- monoclinic PtNi3Si4 (platinum nickel silicide) (Pm), +2.4% biaxial strain in the (010) plane: DFT-PBE lattice constant a 5.415 Å, b lattice parameter 3.317 Å, c-axis length 5.904 Å, density 7.571 g/cc, mean nearest-neighbour distance 2.338 Å, shortest Ni–neighbor distance in the first coordination shell 2.282 Å
- rhombohedral Mo6PbS8 (molybdenum lead sulfide) (R-3), +1.5% biaxial strain in the (0001) plane: DFT-PBEsol lattice constant a 9.223 Å, c-axis length 11.37 Å, density 6.182 g/cc, mean nearest-neighbour distance 2.424 Å, shortest Mo–neighbor distance in the first coordination shell 2.374 Å, maximum first-shell bond length around molybdenum 2.734 Å [expt.: unstrained Mo6PbS8 (Chevrel, R-3): density = 6.18 g/cm³; unstrained Mo6PbS8 (R-3): a = 9.2, c = 11.43 Å]
- orthorhombic FeCo9 intermetallic (Amm2), at 3 GPa: DFT-PBE lattice constant a 4.041 Å, b lattice parameter 2.486 Å, c-axis length 21.50 Å, density 9.012 g/cc, mean nearest-neighbour distance 2.471 Å, shortest Fe–neighbor distance in the first coordination shell 2.483 Å
- tetragonal Ge2 Ni11 Se4 (P4mm): rev-vdW-DF2 lattice constant a 3.602 Å, c-axis length 18.15 Å, density 7.803 g/cc, mean nearest-neighbour distance 2.387 Å, shortest Ni–neighbor distance in the first coordination shell 2.289 Å, maximum first-shell bond length around nickel 2.635 Å
- cubic AgCu2In intermetallic (F-43m), at 2 GPa: DFT-r2SCAN lattice constant a 6.240 Å, density 9.560 g/cc, mean nearest-neighbour distance 2.702 Å, shortest Cu–neighbor distance in the first coordination shell 2.702 Å, maximum first-shell bond length around copper 2.702 Å, volume change -1.655 %
- tetragonal Ta5Ge3 (tantalum germanide) (I4/mcm), +2.4% biaxial strain in the (001) plane: DFT-PBEsol lattice constant a 6.760 Å, c-axis length 11.73 Å, density 13.91 g/cc, mean nearest-neighbour distance 2.654 Å, shortest Ge–neighbor distance in the first coordination shell 2.622 Å, maximum first-shell bond length around germanium 2.934 Å [expt.: unstrained Ta5Ge3 (α, tetragonal, I4/mcm): a = 6.6, c = 12.01 Å]
- trigonal GaAlN2 (gallium aluminum nitride) (P3m1), +2.4% biaxial strain in the (0001) plane: DFT-PBE lattice constant a 3.248 Å, c-axis length 15.24 Å, density 4.462 g/cc, mean nearest-neighbour distance 1.941 Å, shortest Ga–neighbor distance in the first coordination shell 1.976 Å, maximum first-shell bond length around gallium 1.993 Å
- trigonal Sn7Si5 (tin silicide) (P3m1): DFT-PBE lattice constant a 4.349 Å, c-axis length 21.51 Å, density 4.578 g/cc, mean nearest-neighbour distance 2.609 Å, shortest Si–neighbor distance in the first coordination shell 2.369 Å, maximum first-shell bond length around silicon 2.653 Å
- hexagonal Nb1 Sb1 Te4 (P-6m2), +1.2% uniaxial strain along [1-100]: PBE+D3(BJ) lattice constant a 3.704 Å, c-axis length 14.12 Å, density 7.244 g/cc, mean nearest-neighbour distance 2.907 Å, shortest Nb–neighbor distance in the first coordination shell 2.796 Å, maximum first-shell bond length around niobium 2.807 Å
- Pd8In3Sn (P-6m2), at 4 GPa: DFT-r2SCAN lattice constant a 4.504 Å, c-axis length 11.16 Å, density 11.14 g/cc, mean nearest-neighbour distance 2.663 Å, shortest Sn–neighbor distance in the first coordination shell 2.600 Å, maximum first-shell bond length around tin 2.950 Å
- rhombohedral RuIrNiAl intermetallic (R3m): DFT-PBE lattice constant a 4.266 Å, c-axis length 20.70 Å, density 11.57 g/cc, mean nearest-neighbour distance 2.464 Å
- cubic SrZrO3 (Pm-3m): DFT-PBE lattice constant a 4.173 Å, density 5.185 g/cc, mean nearest-neighbour distance 2.259 Å, shortest O–neighbor distance in the first coordination shell 2.086 Å, maximum first-shell bond length around oxygen 2.086 Å [expt.: a = 4.154 Å (cubic perovskite), density = 5.48 g/cm³ (cubic perovskite, pycnometry)]
- monoclinic RuCoNi intermetallic (Cm): DFT-PBEsol lattice constant a 10.97 Å, b lattice parameter 2.545 Å, c-axis length 5.055 Å, density 10.56 g/cc, mean nearest-neighbour distance 2.484 Å, angle between the a and c axes of the conventional cell 103.0 degrees
- rhombohedral Sn3Ge7 (tin germanide) (R3m), +0.75% biaxial strain in the (0001) plane: DFT-PBE lattice constant a 4.284 Å, c-axis length 52.74 Å, density 5.137 g/cc, mean nearest-neighbour distance 2.579 Å, shortest Sn–neighbor distance in the first coordination shell 2.649 Å, maximum first-shell bond length around tin 2.789 Å
- orthorhombic La3Ni3P7 (lanthanum nickel phosphide) (Amm2): DFT-PBE lattice constant a 4.317 Å, b lattice parameter 4.375 Å, c-axis length 23.78 Å
- Ge2SSe (Pmn21): rev-vdW-DF2 lattice constant a 3.792 Å, b lattice parameter 10.83 Å, c-axis length 4.337 Å, density 4.779 g/cc, mean nearest-neighbour distance 2.511 Å, shortest S–neighbor distance in the first coordination shell 2.439 Å
- CsCu2Cl3 (Cmcm), -0.8% biaxial strain in the (001) plane: DFT-r2SCAN lattice constant a 9.731 Å, b lattice parameter 12.11 Å, c-axis length 5.300 Å, density 3.896 g/cc, mean nearest-neighbour distance 2.507 Å, shortest Cs–neighbor distance in the first coordination shell 3.494 Å [expt.: CsCu2Cl3 (Cmcm): a = 9.49, b = 11.88, c = 5.61 Å (diffraction, on the paper's own axes)]
- orthorhombic As1 Ga4 P3 (Pmm2): DFT (LDA) lattice constant a 3.854 Å, b lattice parameter 7.708 Å, c-axis length 5.446 Å, density 4.586 g/cc, mean nearest-neighbour distance 2.347 Å
- tetragonal Ga2BiSe4 (gallium bismuth selenide) (P4/nnc): DFT-r2SCAN lattice constant a 7.872 Å, c-axis length 12.64 Å, density 5.635 g/cc, mean nearest-neighbour distance 2.503 Å
- cubic Sr2TiSnO6 (strontium titanium tin oxide) (Fm-3m): DFT-PBE lattice constant a 8.054 Å, density 5.566 g/cc, mean nearest-neighbour distance 2.151 Å
- Ga3Al3N4Sb2 (P3m1), at 4 GPa: rev-vdW-DF2 lattice constant a 3.108 Å, c-axis length 21.41 Å, density 5.466 g/cc, mean nearest-neighbour distance 2.134 Å, shortest Sb–neighbor distance in the first coordination shell 2.731 Å, maximum first-shell bond length around antimony 3.266 Å
- rhombohedral C1 Hf1 N1 Nb1 (R3m), -1% uniaxial strain along [0001]: DFT-PBE lattice constant a 3.202 Å, c-axis length 15.59 Å, density 10.71 g/cc, mean nearest-neighbour distance 2.244 Å, shortest N–neighbor distance in the first coordination shell 2.276 Å, maximum first-shell bond length around nitrogen 2.283 Å
- hexagonal BaFe6Ni3As5 (barium iron nickel arsenide) (P6_3/mmc): DFT-PBE lattice constant a 6.975 Å, c-axis length 10.84 Å
- SmNi2Sb2 (P4/nmm): DFT-PBE lattice constant a 4.448 Å, c-axis length 10.00 Å
- Ga2CS (P3m1): DFT-PBE (remark: doubtful) lattice constant a 3.536 Å, mean nearest-neighbour distance 2.107 Å, shortest S–neighbor distance in the first coordination shell 2.373 Å, maximum first-shell bond length around sulfur 2.373 Å
- NiBr2 (R-3m), +0.8% biaxial strain in the (0001) plane: PBE+D3(BJ) lattice constant a 3.668 Å, c-axis length 18.05 Å, density 5.176 g/cc, mean nearest-neighbour distance 2.536 Å, shortest Ni–neighbor distance in the first coordination shell 2.536 Å, maximum first-shell bond length around nickel 2.536 Å [expt.: unstrained NiBr2 (CdCl2 type, R-3m): a = 3.708 Å; unstrained NiBr2 (R-3m): density = 5.098 g/cm³ (300 K)]
- tetragonal Ag2Ga3Al3 intermetallic (P-4m2): DFT-PBEsol lattice constant a 4.004 Å, c-axis length 8.409 Å, density 6.230 g/cc, mean nearest-neighbour distance 2.831 Å
- trigonal Ba4SrV5O14 (barium strontium vanadium oxide) (P-3m1): PBE+U lattice constant a 5.868 Å, c-axis length 12.01 Å
- cubic Mo2Ru intermetallic (Fm-3m), at 3 GPa: DFT (LDA) lattice constant a 5.858 Å, density 9.679 g/cc, mean nearest-neighbour distance 2.537 Å, mean Ru-site bond distance (CN = 8) 2.537 Å
- MnFe3Ge8 (C222), -2% uniaxial strain along [010]: DFT (LDA) lattice constant a 4.876 Å, b lattice parameter 7.975 Å, c-axis length 8.180 Å, density 8.389 g/cc, mean nearest-neighbour distance 2.461 Å, shortest Ge–neighbor distance in the first coordination shell 2.457 Å
- tetragonal C1 Ge1 Si2 (P-4m2): DFT-PBEsol lattice constant a 3.412 Å, c-axis length 5.114 Å, density 3.926 g/cc, mean nearest-neighbour distance 2.058 Å
- Ge2Sb2STe4 (Cm): DFT-r2SCAN lattice constant a 13.49 Å, b lattice parameter 5.996 Å, c-axis length 9.518 Å, density 5.545 g/cc, mean nearest-neighbour distance 2.707 Å, angle between the a and c axes of the conventional cell 133.6 degrees